Computed values

[r²SCAN] CsRbLi2Se2 (P4mm), neutral Se vacancy (site 1 of 2), 48-atom cell, from the pure elements: formation enthalpy = 5.0 eV
[r2SCAN+rVV10] SnSb2Te4 (No. 166), Se_Te defect (3-fold site), on 1 of 16 sublattice sites: cell parameter a = 4.317 Å, unit cell dimension c = 41.97 Å, mean dopant–neighbour distance over the 3 closest atoms = 2.820 Å, per-atom volume change ΔV/V0 = -1.013 %
[DFT-LDA] Pt4Ni4Ga (I4/mmm): electronic density of states near the Fermi level (within about 0.2 eV) = 1.331 states/eV per atom, maximum spin magnetic moment on a single atom = 0.000 μB
[r²SCAN] W5GeSi9 (I4mm), Nb substituting for W (site 1 of 5), 20% Nb: electronic density of states near the Fermi level (within about 0.4 eV) = 0.174 states/eV per atom
[HISS] Co2Pt (I4/mmm): magnetic moment = 1.4 μ_B/atom
[r²SCAN] AgLa2Si3 (No. 187), neutral O_i defect, simulation box of 24 atoms: electronic density of states near the Fermi level (within about 0.4 eV) = 0.446 states/eV per atom
[HSE] Pd2Ge3 (Pnma), (001) surface, 9.5 Å film: vacuum work function = 4.6 eV
[r²SCAN] Sn2FeZr4Hf2 (No. 38): average volume per atom = 21 Å³ per atom
[r²SCAN] InSc2Se (No. 194), (11-20) facet, 5.4-Å-thick slab: vacuum work function = 3.4 eV
[evGW0@r2SCAN] BiInS3 (Pnma): theoretical maximum gap around the Fermi energy = 2.285 eV, theoretical E_LUMO − E_HOMO = 2.285 eV; vs measured: BiInS3 (Pnma): band gap 1.3 eV (film, 500 nm, optical absorption)
[r2SCAN+D3(BJ)-ATM] ScYN2 (No. 164), S_N defect (next to 6 Y), on 1 of 24 sublattice sites: energy of substitution = 0.6 eV
[GGA-PBEsol] ordered Hf0.5Zr0.5MoO5 (No. 2) (remark: doubtful: it relaxed to a cell whose proportions differ from the given one's by over 8%): theoretical energy band gap = 2.0 eV